Simulation summary

With HSE06, we obtain for Al₅NAs₄ in #44 a calculated bandgap of 0.55 eV.

Calculations on VS₂ in #166 (-0.8% equibiaxial strain in (0001)) with r2SCAN+D3(BJ) yield an a of 3.144 Å, a c-axis lattice parameter of 17.90 Å, a crystallographic density D_x of 3.740 g/cm3, a mean nearest-neighbour distance of 2.331 Å, a shortest center-to-vertex distance in the V coordination polyhedron of 2.331 Å and a largest V–ligand distance in the first coordination shell of 2.331 Å.

Calculations on Pb₂AlNbO₆ in #225 with HSE06 (remark: without LO-TO splitting) yield a maximum zone-center phonon frequency (no LO-TO splitting) of 830 cm^-1.

Calculations on Y₃ScAg₆ in #38 with AM05 yield a density of states N(E) averaged over approximately E_F ± 0.4 eV of 0.696 states/eV per atom.

With PET-OMat-S (machine-learned potential), we obtain for Ta2Nb2Fe in I4/mmm a V/N of 16.7 Å3/atom.

Calculations on V₂NSb in #194 with HSE06 yield a density of states N(E) averaged over approximately E_F ± 0.2 eV of 0.664 states/eV per atom.

Calculations on Ti₃Bi₂ in #166 with HSE06 yield a formation energy of -0.23 eV per atom.

With r2SCAN, we obtain for zircon-type YVO₄ (-4.5% biaxial strain parallel to (001), zero out-of-plane strain) a mean nearest-neighbour distance of 1.765 Å, a shortest center-to-vertex distance in the Y coordination polyhedron of 2.179 Å and a largest Y–ligand distance in the first coordination shell of 2.412 Å.

Calculations on Y2PtAg in Fm-3m with PBEsol yield a bulk elastic modulus of 99 GPa.

With CAM-B3LYP, we obtain for beta-BeO (+1% equibiaxial strain in (110)) a calculated bandgap of 12.40 eV. Experimentally, unstrained BeO (P63mc) has a band gap of 10.6 eV.

With rSCAN, we obtain for Cd₃STe₂ in #44 (-3% equibiaxial strain in (001)) a calculated bandgap of 0.86 eV.

With r2SCAN+rVV10, we obtain for rhombohedral graphite (C) ([112̄0] axis strained uniaxially by -2%) a V/N of 8.6 Å3/atom. In experiments on unstrained C (R-3m), the volume is 8.74 Å³/atom (diffraction).

Calculations on Ba₂FeTaO₆ in #225 with GW (G0W0 from HSE06) (remark: not the ground state) yield a calculated bandgap of 3.49 eV.

Calculations on ordered HgSe₀.₅Te₀.₅ in #160 with mBEEF yield a calculated bandgap of 0.00 eV.

With DD-RSH-CAM+SOC, we obtain for ordered Hf₀.₇₅Zr₀.₂₅O₂ in #12 a calculated bandgap of 6.78 eV.

With WC, we obtain for CrAu5 in Pmmm a calculated bandgap of 0.00 eV.

Calculations on MoCu2Ag in P4/mmm with PBEsol (remark: without LO-TO splitting) yield a maximum zone-center phonon frequency (no LO-TO splitting) of 237 cm^-1.

Calculations on NiAs-type BaO in #194 with sX-LDA yield a calculated bandgap of 3.55 eV. In the lab, BaO (Fm-3m) shows a band gap of 4.2 eV (single crystal).

Calculations on Be2SSe in P-4m2 (at 8 GPa) with r2SCAN (remark: without LO-TO splitting) yield a maximum zone-center phonon frequency (no LO-TO splitting) of 679 cm^-1.

Calculations on ordered CdS₀.₇₅Se₀.₂₅ in #139 ([100] axis strained uniaxially by +2%) with r2SCAN yield an elastic strain energy of 2.474 meV per atom and an axial stress under uniaxial loading (tensile positive) of 1.834 GPa.

With MACE-MPA-0 (machine-learned potential), we obtain for Sc₃P₂Se in #71 a frequency of the lowest Γ-point optical mode (negative values denote imaginary frequencies) of 108.2 cm^-1.

Calculations on SrMn₂Bi₂ in #139 (under an applied pressure of 0.5 GPa) with LDA (remark: doubtful: the gap is so narrow that the bands may be crossed or inverted) yield a calculated bandgap of 0.03 eV.

Calculations on La2HfZrGe2 in Immm with PBEsol yield a formation energy of -0.65 eV per atom.

Calculations on TiNi₃Al₂ in #123 with PET-OMat-S (machine-learned potential) yield a frequency of the lowest Γ-point optical mode (negative values denote imaginary frequencies) of 117.7 cm^-1.